formula & symmetry & case & method & remark & theoretical smallest direct gap [eV] & measured \\
\hline
33R-SiC & - & -1% uniaxial deformation along [1$\bar{1}$00] & GFN1-xTB (tight binding) & - & 3.037 & unstrained SiC (cubic, F-43m): smallest direct gap 6.0 eV (300 K) \\
BN & P63/mmc & +2.4% biaxial strain in the (0001) plane & optB88-vdW & - & 3.207 & BN (hexagonal layered, P63/mmc): smallest direct gap 6.36 eV (film, 300 K, photocurrent excitation spectroscopy) \\
AlB$_{6}$N$_{7}$ & Fmm2 & - & HSE06 & - & 4.944 & - \\
ZnSc$_{2}$O$_{4}$ spinel & - & (001) biaxial strain, ε = +1% & rev-vdW-DF2 & - & 3.018 & - \\
HfZr$_{3}$Se$_{8}$ & P$\bar{3}$m1 & - & PBE+D3(BJ) & doubtful: the gap is so narrow that the bands may be crossed or inverted & 0.239 & - \\
Ga$_{2}$AlPAs$_{2}$ & Imm2 & uniaxially strained by +2.4% along [001], zero transverse strain & LDA & - & 1.083 & - \\
Cs3ClBr2 & P-6m2 & - & HSE03 & - & 5.227 & - \\
Ga$_{2}$TeSe & R3m & at p = 2 GPa & PBE+D2 & doubtful: the gap is so narrow that the bands may be crossed or inverted & 0.179 & GaTe0.5Se0.5 (alloy, monoclinic, C2/m): band gap 1.8 eV (nanostructure, photoluminescence) \\